{"formula": "B2 FeCo", "xc": "mBEEF", "atomic volume [Å³ per atom]": 11.4, "measured": "volume 11.66 Å³/atom (diffraction)"}
{"formula": "MnTe3", "sg": "P2_1/m, #11", "xc": "r2SCAN+SOC", "electronic density of states near the Fermi level (within about 0.2 eV) [states/eV per atom]": 0.494, "maximum atom-resolved spin moment [μB]": 3.384, "largest single-atom μ_orb (magnitude) [μB]": 0.041}
{"formula": "Al5W", "sg": "R32, #155", "xc": "WC", "electronic density of states near the Fermi level (within about 0.2 eV) [states/eV per atom]": 0.263}
{"formula": "SrTiO3", "sg": "R3c", "xc": "DD-RSH-CAM", "calculated direct gap E_g,dir [eV]": 4.463, "measured": "SrTiO3 (cubic perovskite): smallest direct gap 3.75 eV (298 K, Gamma-Gamma)"}
{"formula": "Al3Pd4La2Si", "sg": "P-4m2, #115", "case": "+2.4% biaxial strain in the (100) plane", "xc": "DFT-r2SCAN", "c [Å]": 10.32, "mass density [g/cm3]": 6.798, "mean distance to the closest neighbouring atom [Å]": 2.667, "shortest Pd nearest-neighbour distance [Å]": 2.493, "distance from Pd to its farthest first-shell neighbor [Å]": 2.609, "out-of-plane strain normal to (100) [%]": -2.280}
{"formula": "WVO4", "sg": "Pmc2_1, #26", "case": "on the lattice of TiVO4", "xc": "r2SCAN-L", "net magnetization [Bohr magnetons per atom]": 0.33}
{"formula": "AlZnRhIr", "sg": "P-43m, #215", "xc": "rev-vdW-DF2", "remark": "doubtful: it includes the strain energy of another functional's geometry", "energy relative to the ordered F-43m structure [meV per atom]": -7.149}
{"formula": "ordered Ba0.375Sr0.625TiO3", "sg": "P4/mmm, #123", "case": "+3% biaxial strain in the (110) plane", "xc": "DFT-r2SCAN", "cell parameter a [Å]": 7.959, "c [Å]": 8.127, "mass density [g/cm3]": 5.221, "mean distance to the closest neighbouring atom [Å]": 2.100, "shortest Sr nearest-neighbour distance [Å]": 2.722, "distance from Sr to its farthest first-shell neighbor [Å]": 2.916}
{"formula": "ordered Zn0.6Hg0.4S0.8Te0.2", "sg": "Imm2, #44", "case": "+0.8% biaxial strain in the (001) plane", "xc": "DFT-r2SCAN", "calculated direct gap E_g,dir [eV]": 0.407}
{"formula": "ordered Ga0.5Al0.5Bi", "sg": "Ama2, #40", "xc": "MACE-MPA-0 (machine-learned potential)", "polycrystalline shear wave velocity [km/s]": 1.669, "Debye temperature Θ_D from the average sound velocity [K]": 173.9}
{"formula": "Zn2Fe", "sg": "Pnma, #62", "xc": "MACE-MPA-0 (machine-learned potential)", "formation enthalpy [eV/atom]": 0.01}
{"formula": "La2LiO3H", "sg": "Immm, #71", "xc": "DFT-HSE06", "calculated direct gap E_g,dir [eV]": 3.991}
{"formula": "InGaO3", "sg": "R3m, #160", "xc": "DFT-PBEsol", "atomic volume [Å³ per atom]": 12.1, "measured": "InGaO3 (P63/mmc): volume 11.42 Å³/atom (diffraction)"}
{"formula": "MnFe3", "sg": "P2/m, #10", "xc": "LDA (VWN)", "net magnetization [Bohr magnetons per atom]": 1.74}
{"formula": "ZnAlMn2", "sg": "P4/mmm, #123", "xc": "DFT-PBEsol", "formation enthalpy [eV/atom]": -0.05}
{"formula": "Ni4Pt", "sg": "I4/m, #87", "case": "+2.4% biaxial strain in the (001) plane", "xc": "DFT-PBEsol", "strain energy E_s [meV per atom]": 9.531, "average of the two in-plane principal stresses (tension taken as positive) [GPa]": 5.130}